r²SCAN predicts that Cu substituting for Ir (site 2 of 2) in VIr3 in I4/mmm (1 in 24) has a density of electronic states g(E) within roughly 0.4 eV on either side of the Fermi level of 0.719 states/eV per atom. PBE predicts that Hf2CN in #166 has a density of electronic states g(E) within roughly 0.4 eV on either side of the Fermi level of 0.233 states/eV per atom. PBE+D3(BJ) predicts that an atomically thin sheet of Sn3ZrS8 in #10 (1 layer thick) has an EA of 5.8 eV. PBEsol predicts that a neutral O interstitial in MgZn3O4 in P3m1 (32-atom cell, from the pure elements) has an E_f of 1.5 eV. MS2 predicts that the (100) surface of SnGeSi4 in Imm2 (4.0 Å film, hydrogen-capped) has an EA of 3.1 eV. HSE06@PBE gives the (110) facet of GaP (gallium phosphide) (film thickness 17.3 Å) a computed minimum direct band gap of 2.399 eV. In the lab, bulk GaP (sphalerite, F-43m) shows a smallest direct gap of 2.9 eV. r²SCAN gives the (11-20) surface of Ru4Co3 in R-3m (5.2 Å film) (remark: doubtful: it includes the strain energy of another functional's geometry) a surface energy γ of 2.6 J/m². r²SCAN predicts that the (100) surface of FePd2Ni4 in C2/m (8.5 Å film) has a workfunction of 4.6 eV. LDA gives CeMg2Si2-type Pd2BaAs2 a density of electronic states g(E) within roughly 0.4 eV on either side of the Fermi level of 0.560 states/eV per atom. PBE gives Si3CGe2 in #119 (remark: doubtful) a density of electronic states g(E) within roughly 0.2 eV on either side of the Fermi level of 0.080 states/eV per atom. revTPSS predicts that Si3As3N(0001) in #176 (film thickness 9.6 Å) has an E_vac − E_VBM of 5.3 eV. PBE gives GaB2As3(100) in #44 (film thickness 5.4 Å) an EA of 5.3 eV. r2SCAN+rVV10 gives PtMnSb(110) in #216 (film thickness 8.8 Å) a density of electronic states g(E) within roughly 0.2 eV on either side of the Fermi level of 0.417 states/eV per atom, a DOS spin polarization near E_F of 19.72 % and a maximum local spin moment of 4.212 μB. PBEsol gives NbScSiGe in #26 a formation enthalpy of -0.7 eV/atom. rev-vdW-DF2 gives an atomically thin sheet of GeSb2SeTe3 in #160 (1 layer thick) (remark: doubtful) an EA of 4.4 eV. HSE06@PBE gives Sn3SiGe2C6(010) in #8 (film thickness 15.3 Å) a computed energy gap of 1.2 eV. optB86b-vdW gives tetragonal indium monotelluride in #140 (remark: doubtful: it includes the strain energy of another functional's geometry) a formation enthalpy of -0.3 eV/atom. When InTe (I4/mcm) is measured, the formation enthalpy is -17.2 kcal/mol (298 K). LDA predicts that CaF2-type nickel disilicide(111) (film thickness 9.4 Å) (remark: doubtful: it includes the strain energy of another functional's geometry) has a surface energy γ of 1.3 J/m². PBE0@PBE gives SrNaP in #189 a computed energy gap of 2.6 eV. optB88-vdW predicts that bcc Fe in Im-3m has a mean atomic volume of 11 Å^3/atom. Experimentally, it has a volume of 11.78 Å³/atom (diffraction). revPBE gives ordered GaP0.4As0.6(010) in #8 (film thickness 5.9 Å) an E_vac − E_VBM of 5.0 eV. HSE06@PBE gives an atomically thin sheet of InBr3 (indium(III) bromide) in #12 (2-layer slab) a computed energy gap of 3.8 eV. r²SCAN gives an Al dopant on a Si site (AlSi) (site 1 of 5) in ordered Ge0.5Si2.5N4 in #6 (with 20% aluminum) a total spin moment m_s of the cell of 0.946 μB and a maximum local spin moment of 0.215 μB. LDA gives Ga2In3P3As2(11-20) in #160 (film thickness 8.2 Å) a computed energy gap of 1.1 eV.